WMoS2Se2 (#156), (0001) biaxial strain, ε = -1% by DFT (LDA) → calculated bandgap energy 0.68 eV; vs measured: WMoS2Se2 (alloy, P63/mmc): optical gap 1.74 eV (nanostructure, UV-Vis absorbance)
Ga4Al2P5As (Pmm2) by DFT-PBEsol → calculated bandgap energy 1.33 eV
vacancy-ordered double perovskite cesium hexabromostannate(IV) by HSE06@PBE → calculated bandgap energy 2.47 eV
alpha-bismuth sesquioxide (#14), (010) biaxial strain, ε = +1.5% by DFT-PBEsol → calculated bandgap energy 2.09 eV; vs measured: unstrained Bi2O3 (P21/c): band gap 2.8 eV (approximate)
Fe2CoNiB4 (#6) by r2SCAN+rVV10 (remark: doubtful) → calculated bandgap energy 0.00 eV
bunsenite (nickelous oxide), (001) biaxial strain, ε = -1.2% by LDA (VWN) (remark: not the ground state) → calculated bandgap energy 0.00 eV; vs measured: unstrained NiO (Fm-3m): optical gap 3.8 eV (at an unstated temperature, by optical reflectance)
MgZn2Te3 (#156) by HSE06@PBE → calculated bandgap energy 2.12 eV
cesium hexafluorotitanate(IV) (#164), +1.5% biaxial strain parallel to (0001), zero out-of-plane strain by r2SCAN+rVV10 → calculated bandgap energy 5.50 eV
Ta2O5 (Cmmm), +2% biaxial strain in the (100) plane, other dimensions held by rVV10 → calculated bandgap energy 2.17 eV; vs measured: unstrained Ta2O5 (phase not stated): band gap 4.0 eV
H2TeO3 (#1), at 10 GPa by PBEsol+D3 → calculated bandgap energy 2.79 eV
SnSiO4 (Imm2), at 7.5 GPa by hybrid DFT (HSE06) → calculated bandgap energy 4.69 eV
La2TiFeO6 (#123) by hybrid DFT (HSE06) → calculated bandgap energy 0.00 eV
Mg3GaC (#221) by RPBE+SOC → calculated bandgap energy 0.00 eV
elemental tin (#194) by LDA+SOC → calculated bandgap energy 0.00 eV; vs measured: Sn (α): band gap 0.0 eV (300 K, direct)
lead zirconate titanate 50/50 (#87) by r2SCANh → calculated bandgap energy 3.22 eV
2H-aluminum monophosphide, +2% biaxial strain parallel to (0001), zero out-of-plane strain by DFT-PBE → calculated bandgap energy 1.89 eV; vs measured: unstrained AlP (adamantine, F-43m): band gap 2.41 eV (300 K)